PBE+D3(BJ) run on monoclinic AgBr₄Sc (space group P2/m, No. 10), -1.6% strain applied along the [001] axis finished: average volume per atom = 28 Å³/atom
SevenNet-0 (machine-learned potential) run on NiAs-type VS (space group P63/mmc) finished: average volume per atom = 13 Å³/atom [lab value: volume = 14.21 Å³/atom (diffraction)]
GGA-PBE run on orthorhombic HfO₄Zr (space group Pmmn, No. 59), +2% strain applied along the [010] axis finished: average volume per atom = 11 Å³/atom
GGA-PBEsol run on rhombohedral OZr₃ (space group R3̄c, No. 167) finished: average volume per atom = 17 Å³/atom [lab value: volume = 17.83 Å³/atom (diffraction)]
GGA-PBEsol run on GeSi2C3 (space group P63mc) finished: average volume per atom = 11 Å³/atom
PET-MAD-S 1.6 (machine-learned potential) run on GaAlNAs (space group R3m), -1% uniaxial strain along [0001] finished: average volume per atom = 16 Å³/atom
PET-MAD-S 1.6 (machine-learned potential) run on LaCuOS (space group P4/nmm) finished: average volume per atom = 17 Å³/atom [lab value: volume = 17.00 Å³/atom (diffraction)]
rigid-ion Morse (force field) run on monoclinic GeO₆Si₂ (space group C2, No. 5) finished: average volume per atom = 14 Å³/atom
rev-vdW-DF2 run on monoclinic Ga₂NiS₄ (space group C2/m, No. 12), +0.5% strain applied along the [010] axis finished: average volume per atom = 19 Å³/atom
LDA run on YSc2In2N5 (space group I4mm) finished: average volume per atom = 12 Å³/atom
GGA-PBEsol run on monoclinic Ge₂NiPd (space group P2₁/m, No. 11) finished: average volume per atom = 15 Å³/atom
LDA run on Pb2ZrSnO6 (space group Pmm2) finished: average volume per atom = 14 Å³/atom